Simulation summary

## cubic copper monochloride (CuCl) (F-43m, no. 216), constrained to the CuBr lattice
LDA results
hole conductivity effective mass (directional harmonic mean): 0.867 m_0
G_VRH: 14.38 GPa
Hill-averaged Young's modulus: 37.88 GPa
C11: 44.66 GPa
C12: 29.39 GPa
observed: unstrained CuCl (F-43m): hole mass 2 m_e, shear modulus 8.9 GPa, Young's modulus 24.8 GPa, C11 45.4 GPa (single crystal, 300 K); unstrained CuCl (sphalerite, F-43m): C12 36.3 GPa

## In3AlO6 (R3), +2.4% biaxial strain in the (10-10) plane, other dimensions held
PBE results
average in-plane normal stress (+ tensile, − compressive): 7.702 GPa

## monoclinic SnPtCo2O4 (C2/m, no. 12)
PBE results
computed electronic band gap: 0.0 eV

## AgInTe2 (R-3m)
r²SCAN results
bulk modulus B0: 56 GPa
observed: AgInTe2 (chalcopyrite, I-42d): bulk modulus 29.6 GPa

## tetragonal LiLaV2O7 (I-4m2, no. 119)
PBE0 results
computed smallest direct gap: 2.510 eV

## tetragonal Pb6SnSe7 (I4/mmm, no. 139)
PBE results
computed smallest direct gap: 0.179 eV

## tetragonal Ba2ZrTiO6 (P4/mmm, no. 123)
PBEsol results
average electron effective mass: 0.62 m_0

## Sc2GeSiO7 (Cm)
GW (G₀W₀@PBE) results
computed smallest direct gap: 7.129 eV